DFT results

DFT (PBEsol) gives SrMg₂Ti₂O₇ [Cm] (50% unlike-species pairs, Cm ordering) (remark: doubtful: it relaxed to a cell whose proportions differ from the given one's by over 8%) a volume of 11.3 Å3/atom.
r2SCAN meta-GGA gives KLiZn3O4 [Cm] (+0.5% biaxial strain in the (001) plane) a volume of 12.3 Å3/atom.
r2SCAN meta-GGA gives Y₂Au₃Si [Pmm2] (+0.5% biaxial strain parallel to (100)) a volume of 21.1 Å3/atom.
DFT (PBEsol) gives A15 V₃Pt [Pm3̄n] (pressure: 6 GPa) a volume of 13.1 Å3/atom. Experiment gives V3Pt (Pm-3n) at ambient pressure a volume of 13.95 Å³/atom (diffraction).
PET-OMat-S (machine-learned potential) predicts that Ti₄Co₅Al [P4/mmm] has a volume of 13.0 Å3/atom.
MACE-MPA-0 (machine-learned potential) gives CeIrCoSi₂ [I4̄m2] a volume of 16.3 Å3/atom.
WC gives AgCu₄NiSn₂ [Pm] (-1% biaxial strain parallel to (010)) a volume of 14.4 Å3/atom.
DFT (PBEsol) gives HfCoPdIn [F4̄3m] a volume of 15.9 Å3/atom.
DFT (PBEsol) predicts that Rh [Fm-3m] (+1.2% uniaxial strain along [111]) has a volume of 13.6 Å3/atom. In experiments on unstrained Rh (Fm-3m), the volume is 13.75 Å³/atom (diffraction).
r2SCAN meta-GGA predicts that CrCoPt₆ [P4mm] (+1% biaxial strain parallel to (001)) has a volume of 14.8 Å3/atom.
SevenNet-0 (machine-learned potential) gives Hf4NiGa [P4/mcc] a volume of 18.9 Å3/atom.
PBEsol+U predicts that BaPuO3 [Pm-3m] has a volume of 17.1 Å3/atom. In experiments on BaPuO3 (Pnma), the volume is 16.84 Å³/atom (diffraction).
DFT (PBEsol) gives BaCu₂Se₄ [I4₁/a] a volume of 25.9 Å3/atom.
r2SCAN meta-GGA gives K₂AuCuSe₂ [C2/m] (-1.5% biaxial strain parallel to (010)) a volume of 30.7 Å3/atom.
DFT (PBEsol) predicts that Ag₅PdAl₉ [R3] (+1.2% biaxial strain parallel to (101̄0)) has a volume of 17.3 Å3/atom.
r2SCAN+rVV10 predicts that Sr₂CaIrS₆ [P2₁/c] has a volume of 22.3 Å3/atom.